Computed values

IrNi9Pt2 (space group C2/m), (31-3) facet, slab: large / DFT-r2SCAN / r2SCAN-calculated adsorption energy E_ads for H2O -0.55 eV / r2SCAN-calculated adsorption energy E_ads for NH3 -0.94 eV / H2O adsorption energy minus NH3 adsorption energy with the r2SCAN meta-GGA functional 0.39 eV
CuO40Ti16V7 (space group P-1) / r2SCAN+U (remark: the magnetic order is undecided) / largest site-resolved magnetic moment 2.02 Bohr magnetons / saturation magnetization 0.00 T / lowest energy among non-FM spin configurations, referenced to FM -2 meV per magnetic atom
NbXeF7 (space group P21/c) / an optimally tuned hybrid with spin-orbit coupling / calculated electronic band gap 8.53 eV
TaNi5BiSe (space group Cmmm), (010) surface, no spin / r2SCAN+rVV10 / surface energy 0.34 J/m²
Cd2CoTeO6 (space group P21/c) / DFT-r2SCAN / largest site-resolved magnetic moment 2.56 Bohr magnetons / saturation magnetization 0.00 T / lowest energy among non-FM spin configurations, referenced to FM -4 meV per magnetic atom
AsSc2 (space group I4/mmm) / DFT-r2SCAN / largest site-resolved magnetic moment 0.44 Bohr magnetons / saturation magnetization 0.20 T / modulus of the electron spin polarization P(EF) 0.00 % / lowest energy among non-FM spin configurations, referenced to FM 11 meV per magnetic atom
Hf7O16Pb (space group P1), (010) facet / DFT-r2SCAN (remark: may be polar) / surface energy 1.46 J/m²
Ir3La4 (space group I-43d) / r2SCAN+rVV10 / E_f -0.72 eV per atom
As16Ba7CuFe8O44 (space group Pm) / DFT-HSE06 / calculated electronic band gap 2.75 eV
STa7 (space group P4/nmm) / r2SCAN+rVV10 / cell volume per atom 17.6 Å³/atom
ordered Sn0.5Ge0.5Te0.5Se0.5 (space group Pmc21), (010) facet / r2SCAN+rVV10 / surface energy 0.35 J/m²
Cu3Nb4O11 (space group R-3c) / DFT-r2SCAN / crystal density 5.79 g/cm3 / E_hull (compound itself excluded from the hull) 108 meV/atom / E_coh 6.04 eV per atom / electronic density of states at the Fermi level N(EF) 0.22 per eV per atom
Heusler Cu2GaSc / DFT-r2SCAN / cell volume per atom 14.4 Å³/atom [experiment: volume = 14.59 Å³/atom (diffraction)]
RbHfON (space group Pbca) / r2SCAN+rVV10 / bulk modulus B 51 GPa
Hf2N2Te (space group P-3m1) / DFT-HSE06 / calculated electronic band gap 0.00 eV
ZnAl2SiN4 (space group Pc) / DFT-HSE06 / cell volume per atom 10.3 Å³/atom
Nd3InSe6 (space group P21212) / DFT-HSE06 (remark: 4f levels left out) / calculated smallest direct band-gap energy Eg,dir 1.32 eV / calculated Eg (with SOC) 1.21 eV
Cl2Y (space group P63/mmc) / r2SCAN+D4 / calculated electronic band gap 0.63 eV
F7RhSn (space group C2221) / DFT-r2SCAN / bulk modulus B 66 GPa
NaCaCuSi (space group Pmn21) / DFT-r2SCAN / net magnetic moment μ 0.00 Bohr magnetons per atom
InMn2N (space group R-3m) / DFT-r2SCAN / bulk modulus B 84 GPa
Mg10Sb2Te7 (space group I-4m2) / the study of doping limits (r2SCAN+rVV10, against HSE06's band edges) / n-type doping limit below the CBM 0.34 eV / lowest Fermi level attainable by p-type doping, referenced to the VBM 0.32 eV / lower of the n-type and p-type doping limits 0.32 eV
Al4Ni9Si12 (space group F-43m) / DFT-r2SCAN / cell volume per atom 12.9 Å³/atom
Cs2InO2 (space group Ibam) / r2SCAN+rVV10 / cell volume per atom 25.4 Å³/atom
Cd2P2Se6 (space group C2/c) / r2SCAN+rVV10 / net magnetic moment μ 0.00 Bohr magnetons per atom
O5V2 (space group P4/n) / r2SCAN+rVV10 / E_f -2.51 eV per atom [experiment: O5V2 (Pmmn): formation enthalpy = -380 kcal/mol (298 K)]
Al6Be2O18RbScV2 (space group R-3m), compare: mixture / PBEsol against the same mixture relaxed again / formation energy with respect to competing phases (PBEsol) 47 meV/atom
Al4Be3O9 (space group P-1) / DFT-HSE06 / calculated electronic band gap 7.84 eV
Ni3Pt2Rh (space group Cmmm) / DFT-r2SCAN / net magnetic moment μ 0.72 Bohr magnetons per atom
FNdTe (space group P4/nmm) / r2SCAN+rVV10 (remark: 4f levels left out) / calculated electronic band gap 0.80 eV
CuTcO4 (space group Cmcm) / DFT-r2SCAN / average surface energy of the equilibrium crystal shape 0.28 J/m² / fractional area of the dominant set of symmetry-equivalent faces on the Wulff polyhedron 47 % / flatness of the Wulff construction 1.1 / elongation of the equilibrium morphology 1.16 / Wulff shape sphericity Ψ 0.93 / E_form (5 nm NP) -1.258 eV per atom
BeTe2Zn (space group I-42d) / DFT-HSE06 / E_f -0.55 eV per atom